compound; symmetry; system; method; result; experiment
In3Al3AsSb5; Pmm2; -; MACE-MPA-0+D3(BJ) (machine-learned potential); "Hill-averaged shear modulus GH 21.08 GPa; modulus of elasticity (Hill average) 55.94 GPa; νH 0.327; HV (empirical estimate) 3.183 GPa; isotropic aggregate VP 4.036 km s⁻¹; S-wave velocity of the polycrystalline material 2.048 km s⁻¹"; -
InAlSb₂; R3m; -; GGA-PBE; "Hill-averaged shear modulus GH 23.61 GPa; modulus of elasticity (Hill average) 59.67 GPa; single-crystal elastic constant C11 77.37 GPa; single-crystal elastic constant C12 26.52 GPa; single-crystal elastic constant C13 22.00 GPa"; -
AlSb; F-43m; -; GGA-PBE; "Hill-averaged shear modulus GH 28.74 GPa; modulus of elasticity (Hill average) 72.23 GPa; single-crystal elastic constant C11 76.44 GPa; single-crystal elastic constant C12 35.92 GPa; single-crystal elastic constant C44 36.33 GPa"; shear modulus 31.9 GPa, Young's modulus 83 GPa (polycrystal, 298 K), C11 89.4 GPa (ZnS type, single crystal, adiabatic), C12 43.4 GPa (single crystal, 300 K), C44 41.55 GPa (sphalerite, 300 K, ultrasonic wave propagation)
CuAu-ordered InGaP₂; -; -; GGA-PBEsol; "Hill-averaged shear modulus GH 40.49 GPa; modulus of elasticity (Hill average) 102.8 GPa; single-crystal elastic constant C11 135.8 GPa; single-crystal elastic constant C12 30.07 GPa; single-crystal elastic constant C13 56.53 GPa"; -
In₂GaSb₃; I-4m2; -; PET-OMat-S (machine-learned potential); "Hill-averaged shear modulus GH 19.42 GPa; modulus of elasticity (Hill average) 49.60 GPa; single-crystal elastic constant C11 66.45 GPa; single-crystal elastic constant C12 15.56 GPa; single-crystal elastic constant C13 28.95 GPa; single-crystal elastic constant C33 54.08 GPa"; -
Ga2AlP3; I-4m2; on the lattice of Ga2AlAs3; GGA-PBEsol; "Hill-averaged shear modulus GH 45.00 GPa; modulus of elasticity (Hill average) 102.8 GPa; single-crystal elastic constant C11 113.3 GPa; single-crystal elastic constant C12 5.33 GPa; single-crystal elastic constant C13 25.25 GPa"; -
Mg₃Cd₅O₈; Pm; -; MACE-MPA-0 (machine-learned potential); "Hill-averaged shear modulus GH 27.15 GPa; modulus of elasticity (Hill average) 74.19 GPa; νH 0.366; isotropic aggregate VP 4.938 km s⁻¹; S-wave velocity of the polycrystalline material 2.268 km s⁻¹; Debye temperature derived from elastic moduli 308.5 K"; -
B₃Al₃N₅P; P3m1; -; PET-OMat-S (machine-learned potential); "Hill-averaged shear modulus GH 92.58 GPa; modulus of elasticity (Hill average) 242.3 GPa; single-crystal elastic constant C11 321.3 GPa; single-crystal elastic constant C12 184.6 GPa; single-crystal elastic constant C13 85.81 GPa; single-crystal elastic constant C33 561.9 GPa"; -
sulvanite-type Cu₃TaTe₄; -; -; GGA-PBE; "Hill-averaged shear modulus GH 19.93 GPa; modulus of elasticity (Hill average) 48.73 GPa; single-crystal elastic constant C11 56.78 GPa; single-crystal elastic constant C12 15.46 GPa; single-crystal elastic constant C44 19.47 GPa"; -
SiGe; I-4m2; -; PET-MAD-S 1.6 (machine-learned potential); "Hill-averaged shear modulus GH 47.51 GPa; modulus of elasticity (Hill average) 118.2 GPa; single-crystal elastic constant C11 147.0 GPa; single-crystal elastic constant C12 30.46 GPa; single-crystal elastic constant C13 53.29 GPa; single-crystal elastic constant C33 122.4 GPa"; -
NaLiTa₂O₆; R3; -; SevenNet-l3i5 (machine-learned potential); "Hill-averaged shear modulus GH 34.59 GPa; modulus of elasticity (Hill average) 90.87 GPa; single-crystal elastic constant C11 209.8 GPa; single-crystal elastic constant C12 112.1 GPa; single-crystal elastic constant C13 26.44 GPa; single-crystal elastic constant C33 89.11 GPa"; -
Cu₂InAlO₄; P312; -; SevenNet-l3i5 (machine-learned potential); "Hill-averaged shear modulus GH 52.62 GPa; modulus of elasticity (Hill average) 141.4 GPa; frequency of the highest optical mode at Γ in the computed cell 730.6 cm⁻¹; energy relative to the P-3m1 ordering -51.84 meV/atom"; -
In₂Ga₃P₅; C2; -; PET-MAD-S 1.6+D3(BJ) (machine-learned potential); "Hill-averaged shear modulus GH 42.20 GPa; modulus of elasticity (Hill average) 106.7 GPa; νH 0.264; HV (empirical estimate) 6.372 GPa; isotropic aggregate VP 5.410 km s⁻¹; S-wave velocity of the polycrystalline material 3.065 km s⁻¹"; -
Li₂VNbO₆; R-3; -; MACE-MPA-0+D3(BJ) (machine-learned potential); "Hill-averaged shear modulus GH 88.88 GPa; modulus of elasticity (Hill average) 221.7 GPa; single-crystal elastic constant C11 272.0 GPa; single-crystal elastic constant C12 71.13 GPa; single-crystal elastic constant C13 97.51 GPa; single-crystal elastic constant C33 239.7 GPa"; -
ScBi₂FeO₆; R3; -; MACE-MPA-0 (machine-learned potential); "Hill-averaged shear modulus GH 42.54 GPa; modulus of elasticity (Hill average) 112.6 GPa; single-crystal elastic constant C11 199.6 GPa; single-crystal elastic constant C12 107.0 GPa; single-crystal elastic constant C13 53.99 GPa; single-crystal elastic constant C33 154.6 GPa"; -
omega-phase Zr; -; -; PET-MAD-S 1.6 (machine-learned potential); "Hill-averaged shear modulus GH 47.28 GPa; modulus of elasticity (Hill average) 120.3 GPa; single-crystal elastic constant C11 171.4 GPa; single-crystal elastic constant C12 70.55 GPa; single-crystal elastic constant C13 27.95 GPa; single-crystal elastic constant C33 197.3 GPa"; shear modulus 45.1 GPa (ultrasonic interferometry at 6.9-10.9 GPa), Young's modulus 118.3 GPa (ultrasonic velocities)